zincblende ZnS, -2.4% biaxial strain parallel to (001)
functional: PBE
calculated minimum direct band gap: 2.036 eV
experimental value: unstrained ZnS (β, F-43m): band gap 3.6 eV (0 K)

La2O3 (space group P-3m1)
functional: GW (G₀W₀@PBE)
calculated minimum direct band gap: 5.727 eV
experimental value: La2O3 (C-form, Ia-3): optical gap 5.6 eV (film, onset of strong absorption, UV absorption edge)

monoclinic BaAl<sub>2</sub>ZrO<sub>6</sub> (space group No. 11), under an applied pressure of 6 GPa
functional: rev-vdW-DF2
calculated minimum direct band gap: 2.547 eV

tetragonal WMoO<sub>6</sub> (space group No. 103), -1% biaxial strain parallel to (001)
functional: HSE06@PBE
calculated minimum direct band gap: 2.543 eV

α-Al2O3 (space group R-3c), at 15 GPa
functional: WC
calculated minimum direct band gap: 6.686 eV
experimental value: Al2O3 (α, R-3c) at ambient pressure: band gap 8.8 eV (300 K)

PtS2, sheet
functional: SCAN
calculated minimum direct band gap: 2.328 eV

orthorhombic FeSb<sub>2</sub>S<sub>4</sub> (space group No. 62)
functional: B3LYP
remark: doubtful
calculated minimum direct band gap: 2.058 eV

Tl3AsSe3 (space group R3m), on the lattice of Tl3AsS3
functional: HSE06
calculated minimum direct band gap: 0.853 eV
experimental value: unstrained Tl3AsSe3 (R3m): band gap 1.3 eV

trigonal In<sub>2</sub>GaAlN<sub>4</sub> (space group No. 156)
functional: GW (G₀W₀@PBE)
calculated minimum direct band gap: 1.110 eV

tetragonal TaO<sub>2</sub>F (space group No. 123), +1.5% uniaxial deformation along [110]
functional: HSE06@PBE
calculated minimum direct band gap: 4.254 eV
experimental value: unstrained TaO2F (perovskite-type with empty A site, Pm-3m): band gap 4.1 eV (powder, diffuse reflectance)

Pb3S2Se (space group I4/mmm)
functional: HSE06@PBE
calculated minimum direct band gap: 0.528 eV

orthorhombic PbTa<sub>2</sub>O<sub>6</sub> (space group No. 62), +0.8% uniaxial deformation along [001]
functional: PBEsol
calculated minimum direct band gap: 2.595 eV

chalcopyrite CuGaTe<sub>2</sub>
functional: HSE06
calculated minimum direct band gap: 1.373 eV
experimental value: band gap 1.23 eV (chalcopyrite)

tetragonal Na<sub>2</sub>TaNbO<sub>6</sub> (space group No. 123), strained +3.38% in shear between [001] and [100]
functional: HSE06@PBE
calculated minimum direct band gap: 3.868 eV

cubic GeSiO<sub>4</sub> (space group No. 216)
functional: PBEsol
calculated minimum direct band gap: 4.324 eV

Sn3CdO4 (space group P4mm)
functional: optB88-vdW+U
calculated minimum direct band gap: 1.302 eV

rhombohedral Ga<sub>2</sub>PAs (space group No. 160)
functional: HSE06
calculated minimum direct band gap: 1.610 eV
experimental value: GaP0.5As0.5 (alloy, F-43m): smallest direct gap 2.04 eV (polycrystal, 1e+17 carriers per cm³, 300 K, electroreflectance)

RbKAs2F12 (space group P-1), +1.6% biaxial strain in the (001) plane, other dimensions held
functional: HSE06@PBE
calculated minimum direct band gap: 7.758 eV

rhombohedral Zn<sub>4</sub>Sn<sub>2</sub>SiGeO<sub>12</sub> (space group No. 146), under an applied pressure of 5 GPa
functional: HSE06@PBE
calculated minimum direct band gap: 3.549 eV

monoclinic Ga<sub>3</sub>Al<sub>2</sub>P<sub>4</sub>As (space group No. 8)
functional: HSE06@PBE
calculated minimum direct band gap: 2.576 eV

rhombohedral Mg<sub>2</sub>AsF (space group No. 166), under an applied pressure of 10 GPa
functional: PBE
calculated minimum direct band gap: 1.786 eV

rhombohedral RbGeI<sub>3</sub> (space group No. 160)
functional: HSE06@PBE
calculated minimum direct band gap: 1.246 eV

orthorhombic Zn<sub>2</sub>SeTe (space group No. 31)
functional: PBEsol
calculated minimum direct band gap: 0.790 eV
experimental value: ZnSe0.5Te0.5 (alloy, F-43m): band gap 2.3 eV

trigonal InGaPSb (space group No. 156)
functional: HSE06+D3(BJ)
calculated minimum direct band gap: 0.675 eV

tetragonal In<sub>2</sub>PSb (space group No. 115)
functional: PBE0
calculated minimum direct band gap: 0.845 eV

LuNbO4 (space group P2/c), +0.75% biaxial strain in the (001) plane
functional: r2SCAN
calculated minimum direct band gap: 4.080 eV

orthorhombic Cs<sub>2</sub>Ge<sub>2</sub>Br<sub>3</sub>I<sub>3</sub> (space group No. 47), constrained to the Cs<sub>2</sub>Sn<sub>2</sub>Br<sub>3</sub>I<sub>3</sub> lattice
functional: HSE06
calculated minimum direct band gap: 1.543 eV

hexagonal SiGe (space group No. 187), -1% biaxial strain parallel to (10-10)
functional: GW (G₀W₀@PBE)
calculated minimum direct band gap: 1.019 eV

trigonal Ga<sub>2</sub>YB<sub>3</sub>N<sub>6</sub> (space group No. 156)
functional: HSE06
calculated minimum direct band gap: 2.204 eV

monoclinic Ge<sub>2</sub>InSbTe<sub>5</sub> (space group No. 8), constrained to the Ge<sub>2</sub>BiSbTe<sub>5</sub> lattice
functional: HSE06
calculated minimum direct band gap: 0.675 eV

trigonal GaAl<sub>2</sub>N<sub>3</sub> (space group No. 164), +2.4% biaxial strain in (0001), no Poisson relaxation
functional: PBE
calculated minimum direct band gap: 2.277 eV
experimental value: GaAl2N3 (alloy, P63mc): band gap 4.87 eV (film, optical transmittance and reflectance)

cubic perovskite LaAlO<sub>3</sub>, +2.25% biaxial strain parallel to (001)
functional: HSE06
calculated minimum direct band gap: 4.704 eV
experimental value: unstrained LaAlO3 (R-3c): band gap 5.6 eV (single crystal, optical measurement)